Calculated properties

TaZrHf₂Se₈ in P2/m, +1% strain applied along the [010] axis / r2SCAN+D3(BJ) / volume: 24.4 Å³ per atom
LiMnVF6 in P42nm / r2SCAN / volume: 11.5 Å³ per atom [lab value: volume = 11.72 Å³/atom (293 K, diffraction)]
hafnium orthosilicate in P4̄2₁m, at 2.5 GPa / r2SCAN+rVV10 / volume: 9.8 Å³ per atom [lab value: HfSiO4 (I41/amd) at ambient pressure: volume = 10.73 Å³/atom (diffraction)]
rutile niobium dioxide / r2SCAN / density of states within about 0.2 eV of the Fermi level: 0.468 states/eV per atom
HfTi₅CN₅ in Cm / PBE / lattice constant a: 13.37 Å / lattice constant b: 3.052 Å / lattice constant c: 6.101 Å / density: 6.850 g/cm³ / mean distance to the nearest neighbour: 2.111 Å / β of the conventional cell: 103.2 °
LaScO3 in P3m1, at 4.5 GPa / SCAN / volume: 13.4 Å³ per atom [lab value: LaScO3 (Pnma) at ambient pressure: volume = 13.31 Å³/atom (diffraction)]
cubic aluminium phosphide / PBE+D3 (remark: without LO-TO splitting) / top optical phonon: 434 cm⁻¹ [lab value: zone-centre TO phonon = 439.4 cm⁻¹ (zincblende, single crystal)]
BiLiH₆ in R3̄ / PET-MAD-S 1.6 (machine-learned potential) / lowest optical phonon at the zone centre (negative if imaginary): 259.9 cm⁻¹
TiTaVSi6 in P2, +2% biaxial strain in the (100) plane / PBEsol / volume: 14.1 Å³ per atom
WNbTe₄ in P6̄m2, +1% strain applied along the [11̄00] axis / LDA / computed band gap: 0.00 eV
LuScSi2O7 in C2 / r2SCAN / energy of formation: -3.50 eV per atom
Cd₆S₂SeTe₃ in Cm / Stillinger-Weber (force field) / bulk modulus: 49 GPa
InBPSb in Pmm2 / PBE+D2 / density of states within about 0.2 eV of the Fermi level: 0.448 states/eV per atom / mean Fermi velocity: 6.649 10⁵ m/s
ZnMg₇O₈ in P2/m, at 4.5 GPa / rigid-ion Morse (force field) / volume: 9.2 Å³ per atom
NaNbOH3 in P-1 / RPBE / density of states within about 0.4 eV of the Fermi level: 0.163 states/eV per atom
Ni₃Pd in C2/m, +2.4% strain applied along the [001] axis / PW91 / net moment: 0.59 μB per atom [lab value: unstrained Ni0.75Pd0.25 (alloy, Fm-3m): saturation moment per atom = 0.59 μB]